Calculated properties

We ran r2SCAN+D4 on BiBrHg3Se4 (P6_3mc) and found that its V/N is 28.7 Å3/atom.

When HfInSe3 (P-3m1) is calculated with r2SCAN+rVV10, the V/N is 26.8 Å3/atom.

We ran r2SCAN+rVV10 on CsO4PPd (I4/mcm) and found that its V/N is 20.8 Å3/atom.

We ran r2SCAN meta-GGA on Ca7FeTe8 (P3m1) and found that its V/N is 32.0 Å3/atom.

When ordered MnIn0.25Al0.75 (Pmmm) is calculated with r2SCAN meta-GGA, the V/N is 15.0 Å3/atom.

When BaNO3Re (P2_1/c) is calculated with HSE06 hybrid DFT, the V/N is 18.2 Å3/atom.

When AsSeI (R-3m) is calculated with optB86b-vdW, the V/N is 28.9 Å3/atom. In experiments on AsSeI (P21/c), the volume is 30.09 Å³/atom (diffraction).

When AgC2Rb (P4_2/mmc) is calculated with r2SCAN meta-GGA, the V/N is 26.9 Å3/atom.

When Re2V (I4/mmm) is calculated with DFT (PBE), the V/N is 14.3 Å3/atom.

We ran DFT (PBE) on BaF2Ni (Fm-3m) (non-spin-polarized) and found that its V/N is 16.6 Å3/atom.

When Y2AsO2 (P-3m1) is calculated with r2SCAN meta-GGA, the V/N is 17.6 Å3/atom.

When Cs2Hg6Te7 (P42nm) is calculated with r2SCAN+rVV10, the V/N is 37.7 Å3/atom.

We ran r2SCAN meta-GGA on BeF4Ge (P2_1/m) and found that its V/N is 13.5 Å3/atom.

We ran r2SCAN+rVV10 on CsSbI6 (C2/c) and found that its V/N is 42.7 Å3/atom.

We ran r2SCAN+rVV10 on BaHgSi (P63/mmc) and found that its V/N is 28.8 Å3/atom.

When half-Heusler TiCoAs (F-43m) is calculated with r2SCAN meta-GGA, the V/N is 14.4 Å3/atom.

We ran r2SCAN+rVV10 on NdAl3C3 (R3m) and found that its V/N is 13.2 Å3/atom.

We ran DFT (PBE) on B2 GaIr and found that its V/N is 14.3 Å3/atom. Measurements on it find a volume of 13.55 Å³/atom (diffraction).

When As2BaSr2 (P-3m1) is calculated with r2SCAN meta-GGA, the V/N is 36.5 Å3/atom.

When BiCsPb (C2/c) is calculated with r2SCAN meta-GGA, the V/N is 59.5 Å3/atom.

When Ag2Cs2S4Sn (Fddd) is calculated with DFT (PBE), the V/N is 32.8 Å3/atom.

We ran DFT (PBE) on B4Rh5 (P6_3/mmc) and found that its V/N is 10.9 Å3/atom. In the lab, it shows a volume of 10.72 Å³/atom (diffraction).

When cubic CuF6Zr (Fm-3m) is calculated with r2SCAN meta-GGA, the V/N is 16.2 Å3/atom.

When Be2Hf5P (I4/mcm) is calculated with r2SCAN meta-GGA, the V/N is 17.2 Å3/atom.

We ran r2SCAN meta-GGA on Fe12N4Ni (Im-3) and found that its V/N is 10.8 Å3/atom.

When Ga2MgMn2Si (P4mm) is calculated with r2SCAN+rVV10, the V/N is 15.8 Å3/atom.

When Sr2CoO4 (P21) is calculated with r2SCAN meta-GGA, the V/N is 15.6 Å3/atom.

When Mg4PbSb2Sr (R-3m) is calculated with r2SCAN meta-GGA, the V/N is 28.9 Å3/atom.

When ordered ZrBr1.5Cl0.5 (Pm) is calculated with r2SCAN+rVV10, the V/N is 24.1 Å3/atom.

When CrFe5KS7 (Cm) is calculated with r2SCAN meta-GGA, the V/N is 19.4 Å3/atom.

When Ca3H2Si (Pnma) is calculated with r2SCAN meta-GGA, the V/N is 20.2 Å3/atom.

When Co2CsS2 (I4/mmm) is calculated with r2SCAN+rVV10, the V/N is 20.3 Å3/atom.